Computed values

| Formula | Symmetry | Case | experiment | Theory | Bulk modulus [GPa] |
|---|---|---|---|---|---|
| 211 MAX phase AlCTa$_{2}$ | - | - | bulk modulus 251 GPa (MAX phase) | r²SCAN | 208 |
| rock-salt calcium telluride | Fm$\bar{3}$m, No. 225 | - | bulk modulus 41.8 GPa (high-pressure X-ray diffraction) | LAK | 39 |
| pyrochlore ytterbium titanate | - | - | bulk modulus 219 GPa (high-pressure X-ray diffraction) | RPBE | 158 |
| zinc-blende ZnS | F$\bar{4}$3m, No. 216 | - | bulk modulus 77.6 GPa (zincblende) | vdW-DF3-opt2 | 74 |
| rock-salt europium selenide | - | - | bulk modulus 53 GPa (cubic) | r2SCAN+D3 | 49 |
| rhombohedral bismuth ferrite | R3c, No. 161 | - | bulk modulus 100 GPa (powder, synchrotron XRD in a diamond anvil cell at room temperature) | rVV10, Reuss's bound, as under hydrostatic pressure | 103 |
| fcc lead | - | - | bulk modulus 45.8 GPa (cast) | PET-OMat, Reuss's bound at 300 K, on a structure that the potential relaxed and DFT didn't | 41 |
| zinc-blende cadmium sulfide | F$\bar{4}$3m, No. 216 | - | CdS (greenockite, P63mc): bulk modulus 60.7 GPa (single crystal, 298 K, adiabatic, constant electric field) | PET-OMat, Reuss's bound at 300 K, on a structure that the potential relaxed and DFT didn't | 52 |
| zircon-type holmium phosphate | - | - | bulk modulus 152 GPa (zircon, single crystal, 300 K, high-pressure single-crystal XRD) | B3LYP, Reuss's bound, as under hydrostatic pressure | 139 |
| Ni | Fm-3m | - | bulk modulus 187.6 GPa (0 K) | r2SCAN+rVV10 | 228 |
| MnO$_{4}$V$_{2}$ | Fd$\bar{3}$m, No. 227 | - | - | r2SCAN+D4 | 180 |
| hexagonal tungsten carbide | P$\bar{6}$m2, No. 187 | - | bulk modulus 384 GPa (WC-type (Bh), given as compressive modulus) | HSE06+D3 | 449 |
| boron carbide | Cm, No. 8 | - | B4C (R-3m): bulk modulus 240 GPa (ceramic, 298 K, sample density 2514 kg/m3, ultrasonic) | vdW-DF3-opt2 | 241 |
| scheelite-type calcium molybdate | - | - | bulk modulus 83 GPa | PET-OMat, Reuss's bound at 300 K, on a structure that the potential relaxed and DFT didn't | 68 |
| Bi$_{12}$GeO$_{20}$ | I23, No. 197 | - | bulk modulus 63 GPa (powder, synchrotron X-ray diffraction under pressure) | BEEF-vdW | 49 |
| lanthanum hexaboride | Pm$\bar{3}$m, No. 221 | based on the r2SCAN crystal structure | bulk modulus 164 GPa (CaB6 type) | RPA | 183 |